DFT results

orthorhombic Al8PtCu3Ta4 (Immm) | PET-OMat-S (machine-learned potential) | atomic volume 15.7 Å³/atom
trigonal BiNiPdSb (P3m1) | PET-OMat-S (machine-learned potential) | atomic volume 20.4 Å³/atom
orthorhombic TaSb3O8F4 (Fmmm) | SevenNet-0 (machine-learned potential) | atomic volume 15.1 Å³/atom
tetragonal ordered Ba3Sn0.5Si0.5O5 (I-42m) | r²SCAN | atomic volume 17.6 Å³/atom
cubic ordered SrSe0.75S0.25 (Pm-3m) | r2SCAN+D3(BJ) | atomic volume 29.6 Å³/atom
hexagonal AgSrAs (P63/mmc) | r²SCAN | atomic volume 24.9 Å³/atom; vs experiment: volume 24.55 Å³/atom (diffraction)
monoclinic ordered In0.8Ga0.2As0.4Sb0.6 (Cm) | r²SCAN | atomic volume 31.3 Å³/atom
trigonal ordered SnTe0.25S0.75Se (P3m1) | PBE+D3(BJ) | atomic volume 25.1 Å³/atom